Computed values

| formula | symmetry | system | functional | remark | result | experimental value |
|---|---|---|---|---|---|---|
| Ag6 Ca1 Mg1 | Pmm2 | silver-site lead (PbAg) (site 3 of 4), 1 in every 24 substituted | DFT (PBEsol) | - | cell parameter a 4.832 Å; b-axis lattice constant 5.980 Å; c-axis length 5.148 Å; doped-site bond distance d_avg, averaged over the 12 nearest neighbours 3.041 Å; relative change in volume per atom 1.823 % | - |
| anatase hafnia(1 1 0) slab | - | 8.4 Å slab | DFT (PBEsol) | - | conduction band minimum below the vacuum level 2.48 eV | HfO2 (phase not stated): electron affinity 2.5 eV |
| BaGeAs2 | I-42d | (110) surface, 10.5 Å film | r2SCAN+D3(BJ)-ATM | - | surface energy per unit area 0.54 J/m² | - |
| Ge1 Pt4 Si3 Ti4 | I-42m | neutral platinum-on-titanium antisite (PtTi) (site 2 of 2), periodic cell with 24 atoms | optB86b-vdW | - | computed maximum gap around the Fermi energy 0.268 eV; computed highest occupied to lowest unoccupied eigenvalue gap 0.000 eV | - |
| Bi2 Cs1 Mg2 Rb1 | P4mm | neutral missing bismuth atom (VBi) (site 1 of 2), periodic cell with 24 atoms | DFT (r2SCAN) | - | max. atomic spin moment ms 0.072 Bohr magnetons | - |
| GST124 | R-3m | - | DFT-LDA | - | electronic DOS in a window of about ±0.2 eV centered on the Fermi energy 0.324 states/eV per atom | - |
| V6Cr5In | Immm | - | HSE12s | - | electronic DOS in a window of about ±0.4 eV centered on the Fermi energy 0.618 states/eV per atom | - |
| Au1 Ca2 Ge2 | C2/m | calcium-site titanium (TiCa) (11-fold site), 1 in every 12 substituted | DFT (r2SCAN) | - | electronic DOS in a window of about ±0.4 eV centered on the Fermi energy 0.294 states/eV per atom | - |
| TiNbSi2As2 | P4mm | neutral Nb-on-Ti antisite, 24-atom cell, from the pure elements | SevenNet-l3i5 (machine-learned potential) | - | formation energy E_f 0.17 eV | - |
| F8 Ni2 Pt1 | - | thin (001)-oriented layer, ~8 Å thick, indexed on the ordered crystal's axes, outermost F replaced by Cl | HISS | - | net magnetization 0.36 μB/atom | - |
| Mn3 Ni1 Sn8 | P422 | - | DFT (r2SCAN) | not the ground state | electronic DOS in a window of about ±0.4 eV centered on the Fermi energy 0.541 states/eV per atom; spin polarization near the Fermi level -20.31 %; max. atomic spin moment ms 3.825 Bohr magnetons | - |
| Cs3 Rb1 S8 Sc4 | R3m | - | DFT (r2SCAN) | doubtful | hole effective mass mh* harmonically averaged over directions 0.600 mₑ | - |
| In1 Pd1 | Pm-3m | indium-site aluminum (AlIn), 1 in every 16 substituted | DFT (r2SCAN) | - | cell parameter a 3.261 Å; doped-site bond distance d_avg, averaged over the 8 nearest neighbours 2.695 Å; relative change in volume per atom -1.025 % | - |
| C4 Hf2 Ti1 W1 | R3m | - | HSE03 | - | electronic DOS in a window of about ±0.4 eV centered on the Fermi energy 0.194 states/eV per atom | - |
| tantalum | Fd-3m | - | hybrid DFT (HSE06) | - | average volume per atom 18.5 Å³/atom | Ta (P-421m): volume 18.41 Å³/atom (diffraction) |
| Ag4 Cu1 | Cmcm | - | PET-MAD-S 1.6 (machine-learned potential) | - | average volume per atom 16.3 Å³/atom | - |